DFT results

Calculations on orthorhombic BiCuF4 (Cmmm, orthorhombic) with RPBE (remark: doubtful: it relaxed to a cell whose proportions differ from the given one's by over 8%) yield a volume of 17 Å³ per atom. Calculations on orthorhombic Ga (Cmce, orthorhombic) (uniaxially strained by -2.4% along [010], zero transverse strain) with MACE-MPA-0 (machine-learned potential) yield an energy relative to the unstrained cell of 3.067 meV/atom and a uniaxial stress, positive in tension of -2.062 GPa. Calculations on bcc In with vdW-DF-cx yield a density of states within about 0.2 eV of the Fermi level of 0.475 states/eV per atom, an elastic constant C11 of 40.77 GPa, an elastic constant C12 of 40.92 GPa and an elastic constant C44 of 11.03 GPa. Calculations on rhombohedral Al2BaO6Zr (R32, rhombohedral) (at 4 gigapascals) with SevenNet-l3i5 (machine-learned potential) yield a volume of 11 Å³ per atom. With DFT-PBE, we obtain for NTi (cell parameters taken from HfN) a density of states within about 0.2 eV of the Fermi level of 0.574 states/eV per atom and a mean Fermi velocity of 5.540 10⁵ m/s. With DFT (LDA), we obtain for trigonal ReS4V (P-3m1, trigonal) a density of states within about 0.4 eV of the Fermi level of 0.764 states/eV per atom and a largest spin moment on one atom of 0.000 μB. Calculations on tetragonal O3PbTi (P4mm, tetragonal) with DFT-PBEsol yield a volume of 13 Å³ per atom. Measurements on it find a volume of 12.63 Å³/atom (diffraction). With DFT-PBE, we obtain for rhombohedral HgO3Ti (R-3c, rhombohedral) (-1% [1-100] uniaxial strain) a mean electron effective mass of 0.42 electron masses. Calculations on SnGe (F-43m) with LAK yield a bulk modulus of 47 GPa. Calculations on rhombohedral BiS2Tl (R-3m, rhombohedral) (uniaxially strained by -3.6% along [11-20], zero transverse strain) with PET-OMat-S (machine-learned potential) (remark: without LO-TO splitting) yield a highest zone-center phonon frequency of 245 cm⁻¹. Calculations on orthorhombic BaCd2S3 (Cmmm, orthorhombic) (cell parameters taken from SrCd2S3) with DFT-PBEsol yield a density of states within about 0.2 eV of the Fermi level of 0.129 states/eV per atom. With DFT (LDA), we obtain for MoV3O8 (Cm) a density of states within about 0.4 eV of the Fermi level of 0.419 states/eV per atom. With DFT-PBEsol, we obtain for tetragonal CuKN2Nb (P-4m2, tetragonal) (+1.6% (100) biaxial strain) a lattice constant c of 6.323 Å, a density of 4.343 g/cm³, a mean distance to the nearest neighbour of 2.213 Å, a shortest distance from K to its first shell of neighbours of 2.874 Å, a longest distance from K to its first shell of neighbours of 3.174 Å and a strain normal to the (100) plane of -1.132 %. With SevenNet-l3i5 (machine-learned potential), we obtain for L12 FeNi3 (Pm-3m) a volume of 11 Å³ per atom. Experiment gives it a volume of 11.14 Å³/atom (diffraction). With DFT-PBE, we obtain for orthorhombic Al4MnNd (Cmcm, orthorhombic) a lattice constant a of 4.170 Å, a lattice constant b of 16.17 Å and a lattice constant c of 6.651 Å. With DFT-PBE, we obtain for orthorhombic Cl2Li5PS4 (Amm2, orthorhombic) (-1% (001) biaxial strain) a theoretical smallest direct gap of 2.865 eV. Calculations on tetragonal Fe2LaO6Y (P4/mmm, tetragonal) with DFT (LDA) yield a net magnetic moment of 0.6 μB per atom. Calculations on IrCo (R-3m) (+2.4% uniaxial strain along [11-20]) with DFT (LDA) yield a net magnetic moment of 0.0 μB per atom. Calculations on tetragonal LiNiP (P4/nmm, tetragonal) (cell parameters taken from LiBeP) with DFT-PBE yield a mean distance to the nearest neighbour of 2.366 Å and a mean distance from the Ni site to its 4 nearest neighbours of 2.263 Å. With DFT (LDA), we obtain for monoclinic Ag5In3O4 (C2/m, monoclinic) a volume of 18 Å³ per atom. With PET-MAD-S 1.6 (machine-learned potential), we obtain for orthorhombic Ge2NbSi2Ti3 (Pmm2, orthorhombic) a volume of 16 Å³ per atom. Calculations on monoclinic Nb3P4Ta (Pm, monoclinic) (+0.5% [001] uniaxial strain) with AM05 yield a theoretical band gap of 0.0 eV. With PET-MAD-S 1.6 (machine-learned potential), we obtain for orthorhombic ClF2Na3 (Immm, orthorhombic) (Immm configuration) a volume of 16 Å³ per atom. With DFT-PBE, we obtain for K2NaCl3 (P-3m1) (+1.2% biaxial strain in the (0001) plane) a strain normal to the (0001) plane of -1.072 %. Calculations on BaSrMgO3 (Imm2) with CHGNet 0.3.0 (machine-learned potential) yield a volume of 17 Å³ per atom. With DFT-PBE, we obtain for an isolated sheet of HfSe4Ta (strained -3% along both in-plane axes) a mean distance to the nearest neighbour of 2.612 Å, a height between the outermost atoms of 3.349 Å, a shortest distance from Hf to its first shell of neighbours of 2.647 Å and a longest distance from Hf to its first shell of neighbours of 2.649 Å. Calculations on tetragonal NbO6Pb2Ru (P4/mmm, tetragonal) (+2% (001) biaxial strain, out-of-plane dimension fixed) with MACE-MPA-0 (machine-learned potential) yield an energy relative to the unstrained cell of 11.95 meV/atom and a mean in-plane stress, positive in tension of 6.724 GPa. With CHGNet 0.3.0 (machine-learned potential), we obtain for tetragonal AlO4P (P-421m, tetragonal) a volume of 8 Å³ per atom. Experiment gives AlO4P (P3221) a volume of 12.88 Å³/atom (298 K, diffraction). Calculations on orthorhombic Ba2O6SnTi (Pmm2, orthorhombic) (at 6 gigapascals) with GLLB-SC yield a theoretical smallest direct gap of 4.521 eV. Calculations on Sn3Se4Te2 (P-3m1) with DFT-PBE (remark: doubtful: it includes the strain energy of another functional's geometry) yield a formation energy of -0.2 eV per atom. Calculations on tetragonal KLaO6Ti2 (I-42m, tetragonal) with PBEsol+U yield a theoretical band gap of 2.3 eV. Calculations on Mo (Im-3m) (at 12 GPa) with DFT-PBE yield a volume of 15 Å³ per atom. Experimentally, Mo (Im-3m) at ambient pressure has a volume of 15.58 Å³/atom (diffraction).